Computed values

## BaRu₂Ga₅ (space group Immm), +1% biaxial strain in the (001) plane
r2SCAN results
unit-cell edge length a: 4.337 Å
lattice constant b: 7.189 Å
unit-cell edge length c: 10.92 Å
mass per unit volume: 6.710 g/cc
average nearest-neighbor distance: 2.580 Å
d_min(Ga–first shell): 2.355 Å

## wolframite-type MgWO4 (space group P2/c), -0.5% biaxial strain in the (001) plane
HSE06 results
unit-cell edge length a: 4.666 Å
lattice constant b: 5.656 Å
unit-cell edge length c: 4.945 Å
mass per unit volume: 6.928 g/cc
average nearest-neighbor distance: 1.870 Å
d_min(W–first shell): 1.788 Å
experimental value: MgWO4 (P2/c): a = 4.688 Å (single crystal, 293 K, single-crystal X-ray diffraction, on the paper's own axes); unstrained MgWO4 (P2/c): density = 6.89 g/cm³

## CsUTiTe₅ (space group Pmma), +1.6% biaxial strain in the (001) plane
PBEsol results
unit-cell edge length a: 6.164 Å
lattice constant b: 8.489 Å
unit-cell edge length c: 10.01 Å
mass per unit volume: 6.703 g/cc
average nearest-neighbor distance: 3.024 Å
d_min(Ti–first shell): 2.773 Å
experimental value: CsUTiTe5 (Pmma): a = 6.13, b = 8.24, c = 10.363 Å (single crystal, 113 K, single-crystal X-ray diffraction, on the paper's own axes)

## Bi₂InO₄F (space group C2/m), -0.8% biaxial strain in the (001) plane
r2SCAN results
unit-cell edge length a: 10.55 Å
lattice constant b: 3.399 Å
unit-cell edge length c: 6.818 Å
mass per unit volume: 9.172 g/cc
average nearest-neighbor distance: 2.267 Å
d_min(O–first shell): 2.204 Å

## ordered SrZnIn₀.₅Ga₂.₅ (space group C2)
r2SCAN results
unit-cell edge length a: 6.232 Å
lattice constant b: 11.04 Å
unit-cell edge length c: 6.217 Å
mass per unit volume: 5.972 g/cc
average nearest-neighbor distance: 2.718 Å
β (conventional cell): 90.13 deg

## CoCu5Pd3 (space group Imm2), at 10 GPa
PBEsol results
unit-cell edge length a: 3.463 Å
lattice constant b: 7.907 Å
unit-cell edge length c: 7.796 Å
mass per unit volume: 10.83 g/cc
average nearest-neighbor distance: 2.509 Å
d_min(Pd–first shell): 2.531 Å

## C₅₀H₄₈N₆O₂ (space group P1̄)
rVV10 results
unit-cell edge length a: 9.765 Å
lattice constant b: 10.11 Å
unit-cell edge length c: 11.51 Å
mass per unit volume: 1.278 g/cc
average nearest-neighbor distance: 1.141 Å
experimental value: a = 10.006, b = 10.014, c = 11.649 Å (100 K, X-ray diffraction, on the paper's own axes)

## CoNiCu (space group P3m1), at 12 GPa
PBEsol results
unit-cell edge length a: 2.422 Å
unit-cell edge length c: 5.991 Å
mass per unit volume: 9.889 g/cc
average nearest-neighbor distance: 2.398 Å
d_min(Co–first shell): 2.386 Å
maximum distance from Co to its first-shell neighbors: 2.467 Å

## anatase (TiO₂), -1% biaxial strain in the (001) plane
PBEsol results
unit-cell edge length a: 3.736 Å
unit-cell edge length c: 9.717 Å
mass per unit volume: 3.912 g/cc
average nearest-neighbor distance: 1.917 Å
d_min(Ti–first shell): 1.917 Å
maximum distance from Ti to its first-shell neighbors: 1.996 Å
experimental value: unstrained TiO2 (anatase, I41/amd): a = 3.79, c = 9.51 Å, density = 3.89 g/cm³

## CuZn₂P₂O₈ (space group P1̄)
HSE06 results
unit-cell edge length a: 4.881 Å
lattice constant b: 5.236 Å
unit-cell edge length c: 6.526 Å
mass per unit volume: 4.361 g/cc
average nearest-neighbor distance: 1.629 Å
d_min(O–first shell): 1.511 Å

## MgAgGaTe3 (space group Cm)
HSE06 results
unit-cell edge length a: 14.85 Å
lattice constant b: 4.433 Å
unit-cell edge length c: 6.448 Å
mass per unit volume: 5.077 g/cc
average nearest-neighbor distance: 2.674 Å
β (conventional cell): 115.6 deg

## Ta3MoN2 (space group P3m1), +3% biaxial strain in the (0001) plane
r2SCAN results
unit-cell edge length a: 3.160 Å
unit-cell edge length c: 9.324 Å
mass per unit volume: 13.73 g/cc
average nearest-neighbor distance: 2.164 Å
d_min(Mo–first shell): 2.154 Å
maximum distance from Mo to its first-shell neighbors: 2.154 Å

## NiZnC₄N₄ (space group P4₂/mcm), at 6 GPa
HSE06 results
unit-cell edge length a: 4.615 Å
unit-cell edge length c: 14.31 Å
mass per unit volume: 2.485 g/cc
average nearest-neighbor distance: 1.293 Å
d_min(Ni–first shell): 1.806 Å
maximum distance from Ni to its first-shell neighbors: 1.806 Å
experimental value: NiZnC4N4 (P42/mcm) at ambient pressure: a = 5.263, c = 12.987 Å (single crystal, 300 K, single-crystal X-ray diffraction)

## Be₂Zn₃S₅ (space group R3m), +1.2% uniaxial strain along [0001]
HSE06 results
unit-cell edge length a: 3.657 Å
unit-cell edge length c: 45.86 Å
mass per unit volume: 3.512 g/cc
average nearest-neighbor distance: 2.212 Å
d_min(Be–first shell): 2.094 Å
maximum distance from Be to its first-shell neighbors: 2.211 Å

## EuPd₅ (space group P6/mmm), +1% biaxial strain in the (0001) plane
PBEsol results
unit-cell edge length a: 5.339 Å
unit-cell edge length c: 4.345 Å
mass per unit volume: 10.59 g/cc
average nearest-neighbor distance: 2.733 Å
d_min(Pd–first shell): 2.664 Å
maximum distance from Pd to its first-shell neighbors: 2.670 Å

## AlB2-type CrB₂
PBEsol results
unit-cell edge length a: 2.988 Å
unit-cell edge length c: 2.884 Å
mass per unit volume: 5.483 g/cc
average nearest-neighbor distance: 1.899 Å
d_min(B–first shell): 1.725 Å
maximum distance from B to its first-shell neighbors: 1.725 Å
experimental value: a = 2.97, c = 3.074 Å (AlB2 type), density = 5.22 g/cm³ (pycnometry)

## SnBr2 (space group Pnma)
r2SCAN+rVV10 results
unit-cell edge length a: 8.567 Å
lattice constant b: 4.188 Å
unit-cell edge length c: 10.45 Å
mass per unit volume: 4.936 g/cc
average nearest-neighbor distance: 2.813 Å
experimental value: a = 8.394, b = 4.237, c = 10.525 Å (X-ray powder diffraction, on the paper's own axes), density = 4.92 g/cm³

## ZrTa₅B₆ (space group C2/m)
r2SCAN results
unit-cell edge length a: 10.87 Å
lattice constant b: 3.275 Å
unit-cell edge length c: 9.265 Å
mass per unit volume: 11.80 g/cc
average nearest-neighbor distance: 2.293 Å
β (conventional cell): 115.2 deg

## V₇Rh (space group Im3̄m)
r2SCAN results
unit-cell edge length a: 5.952 Å
mass per unit volume: 7.238 g/cc
average nearest-neighbor distance: 2.577 Å

## ordered Ge₂.₅Si₀.₅C₂ (space group Imm2), at 6 GPa
r2SCAN results
unit-cell edge length a: 2.994 Å
lattice constant b: 3.532 Å
unit-cell edge length c: 25.11 Å
mass per unit volume: 5.496 g/cc
average nearest-neighbor distance: 1.956 Å
d_min(Ge–first shell): 1.900 Å

## CoB (space group Pnma), -0.75% biaxial strain in the (100) plane
r2SCAN results
unit-cell edge length a: 5.160 Å
lattice constant b: 3.022 Å
unit-cell edge length c: 3.857 Å
mass per unit volume: 7.704 g/cc
average nearest-neighbor distance: 1.945 Å
d_min(B–first shell): 1.824 Å
experimental value: CoB (Pnma): a = 5.25, b = 3.042, c = 3.956 Å (powder X-ray diffraction, on the paper's own axes); unstrained CoB (orthorhombic, Pnma): density = 7.25 g/cm³

## Y₇In₂Se₃ (space group C2/m)
r2SCAN results
unit-cell edge length a: 6.665 Å
lattice constant b: 11.54 Å
unit-cell edge length c: 8.789 Å
mass per unit volume: 5.528 g/cc
average nearest-neighbor distance: 2.927 Å
β (conventional cell): 104.7 deg

## ThTeF₂ (space group Pmmn)
r2SCAN results
unit-cell edge length a: 4.209 Å
lattice constant b: 5.832 Å
unit-cell edge length c: 6.352 Å
mass per unit volume: 8.469 g/cc
average nearest-neighbor distance: 2.659 Å

## Nb₄VCo₅ (space group P4/mmm)
PBEsol results
unit-cell edge length a: 2.757 Å
unit-cell edge length c: 17.28 Å
mass per unit volume: 9.066 g/cc
average nearest-neighbor distance: 2.561 Å

## MnFe₃ (space group R3̄m), +2.4% uniaxial strain along [0001]
PBEsol results
unit-cell edge length a: 7.838 Å
unit-cell edge length c: 2.447 Å
mass per unit volume: 8.513 g/cc
average nearest-neighbor distance: 2.405 Å
d_min(Fe–first shell): 2.405 Å
maximum distance from Fe to its first-shell neighbors: 2.447 Å

## ordered SrCd₀.₅Zn₀.₅OS (space group P3m1)
HSE06 results
unit-cell edge length a: 3.966 Å
unit-cell edge length c: 12.02 Å
mass per unit volume: 4.554 g/cc
average nearest-neighbor distance: 2.230 Å

## HfZr₂CoNi₂Al₃ (space group Amm2), +1% biaxial strain in the (001) plane
r2SCAN results
unit-cell edge length a: 3.547 Å
lattice constant b: 11.87 Å
unit-cell edge length c: 6.753 Å
mass per unit volume: 7.220 g/cc
average nearest-neighbor distance: 2.562 Å
d_min(Al–first shell): 2.439 Å

## Ag₁₂CuAu (space group Cmmm), -1% uniaxial strain along [100]
r2SCAN results
unit-cell edge length a: 4.029 Å
lattice constant b: 28.68 Å
unit-cell edge length c: 4.094 Å
mass per unit volume: 10.91 g/cc
average nearest-neighbor distance: 2.848 Å
d_min(Au–first shell): 2.819 Å

## HfNbSe₂Te₂ (space group P3m1)
r2SCAN+rVV10 results
unit-cell edge length a: 3.724 Å
unit-cell edge length c: 13.08 Å
mass per unit volume: 7.237 g/cc
average nearest-neighbor distance: 2.704 Å

## Co₃GaC (space group Pm3̄m)
r2SCAN results
unit-cell edge length a: 3.695 Å
mass per unit volume: 8.509 g/cc
average nearest-neighbor distance: 2.001 Å

## Mn₂Ge (space group P6₃/mmc)
PBEsol results
unit-cell edge length a: 4.115 Å
unit-cell edge length c: 4.987 Å
mass per unit volume: 8.288 g/cc
average nearest-neighbor distance: 2.415 Å
d_min(Ge–first shell): 2.376 Å
maximum distance from Ge to its first-shell neighbors: 2.683 Å

## HgN6 (space group P21/c), +0.75% biaxial strain in the (100) plane
rev-vdW-DF2 results
unit-cell edge length a: 3.840 Å
lattice constant b: 16.62 Å
unit-cell edge length c: 8.001 Å
mass per unit volume: 3.989 g/cc
average nearest-neighbor distance: 1.308 Å
d_min(N–first shell): 1.153 Å